{"formula": "monoclinic cadmium tin oxide (CdSnO2)", "sg": "P2_1/m", "xc": "SevenNet-l3i5 (machine-learned potential)", "remark": "doubtful: it includes the strain energy of another functional's geometry", "formation energy from the elements [eV atom⁻¹]": -1.09}
{"formula": "tetragonal GaSr2SbO6", "sg": "P4/mmm", "xc": "MACE-MPA-0 (machine-learned potential)", "formation energy from the elements [eV atom⁻¹]": -2.33}
{"formula": "cubic intermetallic AlCu", "sg": "Fd-3m", "xc": "PBE+D3(BJ)", "remark": "doubtful", "density of states N(E) averaged over approximately EF ± 0.4 eV [states/eV per atom]": 0.339}
{"formula": "wurtzite cadmium telluride", "sg": "P6_3mc", "xc": "DFT (r2SCAN)", "C33 [GPa]": 69.76, "C44 [GPa]": 11.38, "polycrystalline Poisson's ratio ν (Hill average)": 0.347, "longitudinal wave speed cL in a polycrystal [km s⁻¹]": 3.218, "polycrystalline transverse sound velocity [km s⁻¹]": 1.559, "Debye temperature (elastic) [K]": 158.9, "experiment": "CdTe (F-43m): Poisson's ratio 0.4; CdTe (sphalerite, F-43m): Debye temperature 158 K (best fit to thermal property data); CdTe (zincblende, F-43m): longitudinal speed of sound 3.4 km/s (300 K), transverse speed of sound 1.7 km/s (300 K)"}
{"formula": "tetragonal intermetallic Mn2CoNi", "sg": "P4/mmm", "xc": "PET-OMat-S (machine-learned potential)", "formation energy from the elements [eV atom⁻¹]": -0.07}
{"formula": "tetragonal InBP2", "sg": "P-4m2", "xc": "DFT (PBEsol)", "volume [Å^3/atom]": 17.5}
{"formula": "BaSrHgAs2", "sg": "P3m1", "xc": "PET-MAD-S 1.6 (machine-learned potential)", "arithmetic mean of the Voigt and Reuss shear moduli [GPa]": 18.61, "modulus of elasticity (Hill average) [GPa]": 48.26, "C11 [GPa]": 68.79, "C12 [GPa]": 32.81, "C13 [GPa]": 27.12, "C33 [GPa]": 50.25}
{"formula": "LiGaS2", "sg": "P-3m1", "case": "-1.5% biaxial strain in the (0001) plane", "xc": "DFT (PBEsol)", "strain component in the direction normal to (0001) [%]": 0.585}
{"formula": "rhombohedral gold antimonide (Au5Sb)", "sg": "R32", "xc": "MACE-MPA-0 (machine-learned potential)", "volume [Å^3/atom]": 19.3}
{"formula": "cubic BiZrBaNaO6", "sg": "F-43m", "xc": "PET-MAD-S 1.6+D3(BJ) (machine-learned potential)", "volume [Å^3/atom]": 14.4}
{"formula": "trigonal tin silicide (SnSi11)", "sg": "P3m1", "case": "(0001) in-plane biaxial strain of -1.5%", "xc": "PET-OMat-S (machine-learned potential)", "volume [Å^3/atom]": 21.0}
{"formula": "ZrTaSi2", "sg": "Pmc21", "xc": "DFT (PBEsol)", "theoretical density [g/cm^3]": 8.494, "average distance from each atom to its closest neighbor [angstrom]": 2.531, "a-axis lattice constant [angstrom]": 3.753, "unit-cell parameter b [angstrom]": 5.122, "c-axis lattice parameter [angstrom]": 6.679, "average distance from the Ta site to its 7 nearest neighbors [angstrom]": 2.693}
{"formula": "cubic potassium fluoride (KF)", "sg": "Fm-3m", "xc": "PBE+D3(BJ)", "remark": "doubtful; without LO-TO splitting", "highest-frequency Γ mode without LO–TO splitting [cm^-1]": 165, "experiment": "highest zone-centre phonon 185.8 cm⁻¹"}
{"formula": "LiNbO2", "sg": "P63/mmc", "xc": "PET-MAD-S 1.6 (machine-learned potential)", "volume [Å^3/atom]": 9.6, "experiment": "volume 9.66 Å³/atom (diffraction)"}
{"formula": "trigonal magnesium germanium nitride (MgGeN2)", "sg": "P3m1", "xc": "PET-OMat-S (machine-learned potential)", "formation energy from the elements [eV atom⁻¹]": -0.43}
{"formula": "AlInGa2Sb4", "sg": "Pm", "case": "-0.8% biaxial strain in the (001) plane", "xc": "DFT (PBE)", "remark": "doubtful: the k-mesh, or the interpolation on it, may be too coarse", "average in-plane stress (tensile positive) [GPa]": -0.737}
{"formula": "orthorhombic Ti3MoSi2Ge2", "sg": "Pmm2", "xc": "DFT (PBE)", "density of states N(E) averaged over approximately EF ± 0.2 eV [states/eV per atom]": 0.531}
{"formula": "cobalt(II) telluride (CoTe)", "case": "two-dimensional crystal", "xc": "DFT (PBEsol)", "electron work function [eV]": 4.12}
{"formula": "bcc lead", "xc": "MEAM (force field)", "E − E_fcc [meV/atom]": 28.70}
{"formula": "cubic lead metasilicate (PbSiO3)", "sg": "Pm-3m", "xc": "WC", "calculated minimum direct energy gap [eV]": 3.118}
{"formula": "ilmenite (FeTiO3)", "case": "+3% (0001) biaxial strain, out-of-plane dimension fixed", "xc": "vdW-DF-C09", "net magnetization [μB per atom]": 0.80}
{"formula": "monoclinic bismuth gallium sulfide (BiGaS3)", "sg": "P2_1/m", "case": "at the lattice parameters of BiInS3", "xc": "DFT (PBE)", "calculated minimum direct energy gap [eV]": 1.109}
{"formula": "hexagonal boron nitride", "case": "+2% axial strain in the [1-100] direction", "xc": "rev-vdW-DF2", "me* [m0]": 0.52}
{"formula": "tetragonal barium titanium tin oxide (Ba3Ti2SnO9)", "sg": "P4/mmm", "case": "at a pressure of 12 GPa", "xc": "rigid-ion Morse (force field)", "volume [Å^3/atom]": 12.4}